{"compound": "Zr6Zn7", "space_group": "R-3m, rhombohedral", "method": "r²SCAN", "bulk modulus K [GPa]": 108}
{"compound": "Ba2TiSnO6", "space_group": "P4/mmm, tetragonal", "system": "uniaxial strain ε = +0.75% along [001]", "method": "HSE06", "calculated minimum direct energy gap [eV]": 3.478}
{"compound": "tungsten(IV) selenide", "space_group": "P-6m2, hexagonal", "system": "at 8 GPa", "method": "HSE06+D3", "volume change [%]": -11.54}
{"compound": "Pb2BiSbTe5", "space_group": "P1", "system": "on the lattice of Sn2BiSbTe5", "method": "r²SCAN", "mean NN distance [Å]": 2.988, "average nearest-neighbor distance at the 6-coordinate Pb site [Å]": 3.206}
{"compound": "ScAsSeTe2", "space_group": "R-3m, rhombohedral", "method": "HSE06+D3(BJ)", "calculated E_gap [eV]": 0.38}
{"compound": "SrYMg4Ir2", "space_group": "Amm2", "method": "r²SCAN", "ΔH_f [eV per atom]": -0.39}
{"compound": "Ga4In3P5As2", "space_group": "R3m, rhombohedral", "system": "-3% equibiaxial strain in (0001)", "method": "PET-MAD-S 1.6 (machine-learned potential)", "strain energy E_s [meV per atom]": 20.18, "half-trace of the in-plane stress tensor (compression negative) [GPa]": -4.849}
{"compound": "Cs3Rb2CuBiSb", "space_group": "R3m, rhombohedral", "system": "at 6 GPa", "method": "GGA-PBEsol", "CBM effective mass [m0]": 0.41}
{"compound": "CsSrBi", "space_group": "P4/nmm, tetragonal", "method": "PET-OMat-S (machine-learned potential)", "elastic stiffness c44 [GPa]": 4.14, "Poisson's ratio (Hill)": 0.285, "longitudinal sound speed in the polycrystalline material [km/s]": 2.147, "polycrystalline shear wave velocity [km/s]": 1.177, "Debye temperature derived from elastic moduli [K]": 104.9}
{"compound": "Ta5VRhNi", "space_group": "P1", "method": "r²SCAN", "N(E) within ~0.4 eV of E_F [states/eV per atom]": 0.814}
{"compound": "ytterbium oxide chloride", "space_group": "R-3m, rhombohedral", "method": "rev-vdW-DF2", "remark": "4f levels left out", "calculated E_gap [eV]": 4.49}
{"compound": "Sr3Ca5Ni2S12", "space_group": "R32, rhombohedral", "method": "HSE06", "calculated minimum direct energy gap [eV]": 1.057}
{"compound": "AuAsS", "space_group": "Pca21, orthorhombic", "system": "-1.5% equibiaxial strain in (001)", "method": "HSE06+D3", "calculated minimum direct energy gap [eV]": 1.223, "strain energy E_s [meV per atom]": 3.789, "half-trace of the in-plane stress tensor (compression negative) [GPa]": -1.857}
{"compound": "A-type yttrium(III) oxide", "method": "r²SCAN", "bulk modulus K [GPa]": 152, "measured": "Y2O3 (Ia-3): bulk modulus = 149.5 GPa (single crystal, Brillouin scattering)"}
{"compound": "Ba2SrTa2O8", "space_group": "R-3m", "method": "PET-OMat-S+D3(BJ) (machine-learned potential)", "average volume per atom [Å3/atom]": 17.3}
{"compound": "kyanite (Al2SiO5)", "space_group": "P-1", "system": "-0.8% uniaxial strain along [100]", "method": "r²SCAN", "average volume per atom [Å3/atom]": 9.1, "measured": "unstrained Al2SiO5 (P-1): volume = 9.19 Å³/atom (diffraction)"}
{"compound": "LaPtSbO6", "space_group": "P-31m, trigonal", "method": "revM06", "calculated E_gap [eV]": 4.61}
{"compound": "Y4Ag4Se3STe4", "space_group": "Pm", "method": "HSE06", "remark": "doubtful", "CBM effective mass [m0]": 0.58}
{"compound": "Pt2Co3In3", "space_group": "P-62m, hexagonal", "method": "GGA-PBEsol", "ΔH_f [eV per atom]": 0.01}
{"compound": "C6H12N2O8", "space_group": "P-1, triclinic", "system": "at 2 GPa", "method": "HISS", "remark": "doubtful", "CBM effective mass [m0]": 3.57}
{"compound": "MgZnSSe", "space_group": "R3m, rhombohedral", "method": "SevenNet-0 (machine-learned potential)", "ΔH_f [eV per atom]": -1.03}
{"compound": "Cd5Sn3", "space_group": "P4/mmm, tetragonal", "method": "rev-vdW-DF2", "ΔH_f [eV per atom]": 0.06}
{"compound": "SnGeSc4Se8", "space_group": "R3m, rhombohedral", "method": "HSE06", "calculated minimum direct energy gap [eV]": 1.449, "median ħω of optical transitions [eV]": 3.719}
{"compound": "CoPtCu5", "space_group": "Cm, monoclinic", "system": "+2% equibiaxial strain in (001)", "method": "LDA", "N(E) within ~0.2 eV of E_F [states/eV per atom]": 0.749, "spin polarization around the Fermi energy [%]": -55.58, "largest local magnetic moment (spin contribution) [μB]": 1.491}
{"compound": "Fe2YO", "space_group": "Imma, orthorhombic", "system": "-1.5% strain along the [010] axis, no transverse cell relaxation", "method": "GGA-PBEsol", "mean NN distance [Å]": 1.986, "distance from oxygen to the closest atom in its first coordination shell [Å]": 1.726, "longest O bond length in the first coordination shell [Å]": 1.928}
{"compound": "germanium(IV) sulfide", "space_group": "P63/mmc, hexagonal", "method": "r2SCAN+D3(BJ)", "volumetric mass density [g/cm³]": 4.071, "mean NN distance [Å]": 2.467, "unit-cell edge length a [Å]": 3.380, "minimum nearest-neighbour distance for Ge [Å]": 2.467, "measured": "GeS2 (orthorhombic, Fdd2): density = 2.942 g/cm³ (287 K)"}
{"compound": "Rb2WBr6", "space_group": "Fm-3m, cubic", "system": "at the lattice parameters of Rb2UBr6", "method": "GGA-PBEsol", "N(E) within ~0.2 eV of E_F [states/eV per atom]": 1.325}
{"compound": "Rb2Li2RhO4", "space_group": "C2/m, monoclinic", "method": "HSE06", "total magnetic moment per atom [μ_B/atom]": 0.11}
{"compound": "RbPtF6", "space_group": "R-3m, rhombohedral", "method": "r²SCAN", "N(E) within ~0.2 eV of E_F [states/eV per atom]": 1.460}
{"compound": "SnGeO3", "space_group": "P21/c, monoclinic", "method": "r2SCAN+rVV10", "average volume per atom [Å3/atom]": 17.3}
{"compound": "α-germanium monoselenide", "space_group": "Pnma, orthorhombic", "system": "uniaxial strain ε = +0.75% along [010]", "method": "r2SCAN+rVV10", "unit-cell edge length a [Å]": 11.00, "lattice parameter b [Å]": 3.832, "unit-cell edge length c [Å]": 4.501, "volumetric mass density [g/cm³]": 5.305, "mean NN distance [Å]": 2.553, "distance from selenium to the closest atom in its first coordination shell [Å]": 2.553, "measured": "GeSe (orthorhombic layered alpha phase, Pnma): a = 10.84 Å (powder, Pnma setting, X-ray diffraction reference card, on the paper's own axes); unstrained GeSe (orthorhombic, Pnma): density = 5.6 g/cm³ (298 K)"}
{"compound": "Si3C2Sn", "space_group": "P3m1, trigonal", "method": "HSE06", "ΔH_f [eV per atom]": 0.44}